First-principles data

As measured, K2PdCl4 (P4/mmm) has a volume of 28.77 Å³/atom (diffraction). K2PdCl4 (space group P4/mmm) was studied in PBEsol, where its atomic volume equals 28.5 Å³/atom.